Computed values

| compound | space group | system | method | remark | result | measured |
|---|---|---|---|---|---|---|
| AgGa3As2Te2 | P-4m2 | - | PET-MAD-S 1.6 (machine-learned potential) | - | formation energy -0.4 eV per atom | - |
| CsLi2Sb | Pmmn | - | r2SCAN | doubtful | static dielectric constant 11 | - |
| CaGa2SiN4 | I-42m | - | PBEsol | - | formation energy -0.9 eV per atom | - |
| Na2AgAuF4 | Pm | - | optB86b-vdW | - | density of states within about 0.4 eV of the Fermi level 0.246 states/eV per atom | - |
| Ca2ZrPbO6 | R3 | - | PBEsol | - | static dielectric constant 19 | - |
| Cs5AgCl4 | I4/mmm | - | PET-MAD-S 1.6 (machine-learned potential) | - | formation energy -1.8 eV per atom | - |
| silicon diselenide (SiSe2) | Pa-3 | - | r²SCAN+D3(BJ) | - | formation energy 0.0 eV per atom | SiSe2 (Ibam): formation enthalpy -180 kJ/mol (298 K, thermochemical tables) |
| BeCdZn2S4 | Cm | - | r2SCAN | without LO-TO splitting | highest zone-center phonon 546 cm⁻¹ | - |
| Ta2W7 | P-3m1 | - | EAM (force field) | - | bulk modulus 282 GPa | - |
| Sc2AlN3 | P-3m1 | +0.8% biaxial strain in the (0001) plane | PET-OMat-S (machine-learned potential) | - | volume 11 Å³ per atom | - |
| Na4CuNCl2 | Immm | - | r2SCAN | - | density 2.309 g/cm³; mean distance to the nearest neighbour 2.339 Å; lattice constant a 3.649 Å; lattice constant b 6.896 Å; lattice constant c 13.74 Å; mean distance from the Na site to its first shell of neighbours 2.379 Å | - |
| NaLiCdO2 | C2/m | - | HISS | - | theoretical smallest direct gap 3.177 eV | - |